Simulation summary

[PET-OMAD-S+D3(BJ) (machine-learned potential)] 3R-moly disulfide (R3m), atomically thin sheet, number of layers: 1: energy of cleavage = 0.88 J m⁻²
[DFT-PBEsol] GeO₄Sn(010) surface (P2₁/c), 4.6 Å thick layer: surface formation energy = 1.14 J m⁻²
[DFT (LDA)] AlGa₃In₂Sb₆ (Pm): enthalpy of mixing ΔH_mix from the Pm end members In₅AlSb₆ and Ga₅AlSb₆ = 11.79 meV per atom
[DFT-PBE] AuBiSr (P6₃/mmc): computed band-gap energy = 0.00 eV
[DFT-r2SCAN] MgO₃Zn₂ (Pmm2), neutral zinc-site vacancy (site 1 of 3), 24-atom supercell, referenced to the pure elements: defect formation enthalpy ΔH_f = 6.22 eV
[PET-OMat-S (machine-learned potential)] CuNiTiZn (P4mm): Voigt–Reuss–Hill shear modulus = 37.82 GPa, aggregate Young's modulus Y (VRH) = 103.2 GPa, elastic constant C11 = 143.5 GPa, elastic constant C12 = 129.6 GPa, elastic constant C13 = 107.2 GPa, elastic constant C33 = 162.9 GPa
[DFT-PBEsol] CdHg₅S₅Se (P3m1), substitutional phosphorus impurity at the sulfur site (site 3 of 5), 1 out of 15: ΔE_sub = 1.27 eV
[PBE+D3(BJ)] platinum disulphide (P-3m1): length of lattice vector a = 3.579 Å, cell length c = 4.674 Å, theoretical density = 8.303 g/cm^3, average nearest-neighbor distance = 2.392 Å, avg. interlayer spacing = 4.674 Å [measured: a = 3.543, c = 5.039 Å (diffraction), density = 7.66 g/cm³ (hexagonal, powder)]